First-principles data

According to GGA-PBEsol, Al$_5$Ni$_2$CoRu (Pmm2, no. 25) (at 4 GPa) (remark: doubtful) has a magnetic moment of 0.17 μB per atom.
According to MS2, Co2FeAl (Cmmm) (Cmmm order with 67% unlike pairs) has a magnetic moment of 1.25 μB per atom. As measured, Co2FeAl (Fm-3m) has a saturation moment per atom of 1.175 μB (polycrystal, 10 K, M-H loop).
At the GGA-PBEsol level, Li2GdIn (Fm-3m) shows a magnetic moment of 1.77 μB per atom.
According to GGA-PBE, spinel CdCr2O4 (Fd-3m) (spins ferromagnetic) has a magnetic moment of 0.86 μB per atom.